Simulation summary

## β-tin(IV) nitride, (0001)-oriented surface, 3.4 Å film
PBE+D3(BJ) results
ionization potential: 6.07 eV
observed: Sn3N4 (Fd-3m): ionisation energy = 5.9 eV (film)